Calculated properties

ZrCrSb [No. 62] by r²SCAN → cell parameter a 6.960 Å, unit-cell edge length b 4.146 Å, unit-cell edge length c 8.298 Å, calculated density 7.351 g/cm^3, avg. NN distance rNN 2.771 Å, shortest Cr nearest-neighbour distance 2.694 Å
PrCoC2 [No. 9] by GGA-PBEsol → cell parameter a 5.235 Å, unit-cell edge length b 5.228 Å, unit-cell edge length c 7.294 Å, calculated density 7.584 g/cm^3, avg. NN distance rNN 1.827 Å, lattice parameter β (conventional cell) 100.9 deg [experiment: a = 5.357 Å (neutron diffraction, on the paper's own axes)]
CsUCuSe3 [Cmcm], +1% biaxial strain in the (100) plane by GGA-PBEsol → cell parameter a 4.024 Å, unit-cell edge length b 15.97 Å, unit-cell edge length c 10.60 Å, calculated density 6.547 g/cm^3, avg. NN distance rNN 2.683 Å, shortest U nearest-neighbour distance 2.802 Å [experiment: CsUCuSe3 (Cmcm): a = 4.144 Å (153 K, on the paper's own axes)]
iodine trichloride (ICl3) [No. 2] by HSE06+D3 → cell parameter a 5.609 Å, unit-cell edge length b 5.989 Å, unit-cell edge length c 8.545 Å, calculated density 2.891 g/cm^3, avg. NN distance rNN 2.436 Å [experiment: a = 5.48 Å (X-ray diffraction, on the paper's own axes), density = 3.11 g/cm³ (298 K)]
Nb4GaC3 [No. 194], -1.6% biaxial strain in the (0001) plane by r²SCAN → cell parameter a 3.103 Å, unit-cell edge length c 24.25 Å, calculated density 7.844 g/cm^3, avg. NN distance rNN 2.266 Å, shortest Nb nearest-neighbour distance 2.151 Å, longest Nb bond length in the first coordination shell 2.242 Å
ScInCS [No. 10], +0.5% uniaxial strain along [001] by r²SCAN → cell parameter a 6.074 Å, unit-cell edge length b 3.510 Å, unit-cell edge length c 6.431 Å, calculated density 5.240 g/cm^3, avg. NN distance rNN 2.419 Å, shortest S nearest-neighbour distance 2.680 Å
BeSn2ZnTe4 [C2/m], -3% biaxial strain in the (001) plane by GGA-PBEsol → cell parameter a 14.41 Å, unit-cell edge length b 3.977 Å, unit-cell edge length c 6.969 Å, calculated density 6.938 g/cm^3, avg. NN distance rNN 2.795 Å, shortest Be nearest-neighbour distance 2.679 Å
LiTiPb2O6 [No. 146], +1.5% uniaxial strain along [1-100] by r²SCAN → cell parameter a 5.504 Å, unit-cell edge length c 14.65 Å, calculated density 7.404 g/cm^3, avg. NN distance rNN 2.023 Å, shortest Pb nearest-neighbour distance 2.138 Å, longest Pb bond length in the first coordination shell 2.369 Å
Hf2PtS6 [No. 148], at 2 GPa by r2SCAN+D3(BJ) → cell parameter a 6.068 Å, unit-cell edge length c 17.08 Å, calculated density 6.807 g/cm^3, avg. NN distance rNN 2.442 Å, ⟨dNN⟩ (Pt site, 6-fold coordination) 2.420 Å
cubic perovskite BaNbO3 [Pm-3m] by r²SCAN → cell parameter a 4.100 Å, calculated density 6.705 g/cm^3, avg. NN distance rNN 2.220 Å, shortest Ba nearest-neighbour distance 2.899 Å, longest Ba bond length in the first coordination shell 2.899 Å [experiment: a = 4.085 Å (perovskite, first of two samples, powder diffraction)]
Fe4TiSi3 [No. 123], +1% biaxial strain in the (001) plane by r²SCAN → cell parameter a 3.966 Å, unit-cell edge length c 5.525 Å, calculated density 6.794 g/cm^3, avg. NN distance rNN 2.402 Å, shortest Ti nearest-neighbour distance 2.446 Å, longest Ti bond length in the first coordination shell 2.446 Å
W2MoReSe8 [No. 44], +2% biaxial strain in the (010) plane by r2SCAN+D3(BJ) → cell parameter a 3.349 Å, unit-cell edge length b 25.79 Å, unit-cell edge length c 5.844 Å, calculated density 8.433 g/cm^3, avg. NN distance rNN 2.524 Å, shortest Se nearest-neighbour distance 2.486 Å
ordered Cd0.8Zn0.2S [No. 119] by r²SCAN → cell parameter a 4.072 Å, unit-cell edge length c 29.16 Å, calculated density 4.639 g/cm^3, avg. NN distance rNN 2.489 Å, shortest S nearest-neighbour distance 2.374 Å, longest S bond length in the first coordination shell 2.541 Å
ordered Zr0.75Ti0.25Se0.5Te1.5 [No. 10] by r2SCAN+rVV10 → cell parameter a 9.452 Å, unit-cell edge length b 3.892 Å, unit-cell edge length c 9.507 Å, calculated density 5.911 g/cm^3, avg. NN distance rNN 2.765 Å, lattice parameter β (conventional cell) 90.73 deg
ordered CdS0.4Se0.4Te0.2 [No. 2] by GGA-PBEsol → cell parameter a 3.953 Å, unit-cell edge length b 6.893 Å, unit-cell edge length c 8.911 Å, calculated density 6.806 g/cm^3, avg. NN distance rNN 2.708 Å
HfSnS4 [No. 12], +1.5% biaxial strain in the (100) plane by HSE06+D3 → cell parameter a 13.56 Å, unit-cell edge length b 3.676 Å, unit-cell edge length c 6.446 Å, calculated density 4.946 g/cm^3, avg. NN distance rNN 2.546 Å, shortest Sn nearest-neighbour distance 2.551 Å
Cd2SnSSe2 [P-3m1] by r²SCAN → cell parameter a 4.051 Å, unit-cell edge length c 9.915 Å, calculated density 6.288 g/cm^3, avg. NN distance rNN 2.835 Å
AuAgS4 [P2/c], +1% biaxial strain in the (001) plane by HSE → cell parameter a 8.123 Å, unit-cell edge length b 4.431 Å, unit-cell edge length c 8.539 Å, calculated density 5.534 g/cm^3, avg. NN distance rNN 2.183 Å, shortest S nearest-neighbour distance 2.038 Å
NaGaCl3Br [Cm] by r²SCAN → cell parameter a 9.867 Å, unit-cell edge length b 10.10 Å, unit-cell edge length c 7.209 Å, calculated density 2.579 g/cm^3, avg. NN distance rNN 2.319 Å, lattice parameter β (conventional cell) 90.71 deg
ordered InP0.5As0.375Sb0.125 [No. 156] by r²SCAN → cell parameter a 4.275 Å, unit-cell edge length c 28.20 Å, calculated density 5.168 g/cm^3, avg. NN distance rNN 2.598 Å
FrAgSnCl2F4 [No. 5], +0.8% biaxial strain in the (001) plane by HSE → cell parameter a 6.715 Å, unit-cell edge length b 10.83 Å, unit-cell edge length c 6.742 Å, calculated density 4.098 g/cm^3, avg. NN distance rNN 2.274 Å, shortest Cl nearest-neighbour distance 2.445 Å
FeAu2In [No. 47], +1.5% uniaxial strain along [100] by GGA-PBEsol → cell parameter a 4.052 Å, unit-cell edge length b 4.010 Å, unit-cell edge length c 4.092 Å, calculated density 14.10 g/cm^3, avg. NN distance rNN 2.850 Å, shortest Au nearest-neighbour distance 2.850 Å
Cd2Hg4S3Se3 [No. 8], -2.4% biaxial strain in the (100) plane by r²SCAN → cell parameter a 19.18 Å, unit-cell edge length b 4.181 Å, unit-cell edge length c 8.359 Å, calculated density 6.904 g/cm^3, avg. NN distance rNN 2.587 Å, shortest Cd nearest-neighbour distance 2.545 Å
TiRuNi3Al3 [No. 38], +0.8% uniaxial strain along [100] by r²SCAN → cell parameter a 4.186 Å, unit-cell edge length b 8.417 Å, unit-cell edge length c 5.727 Å, calculated density 6.683 g/cm^3, avg. NN distance rNN 2.522 Å, shortest Ti nearest-neighbour distance 2.527 Å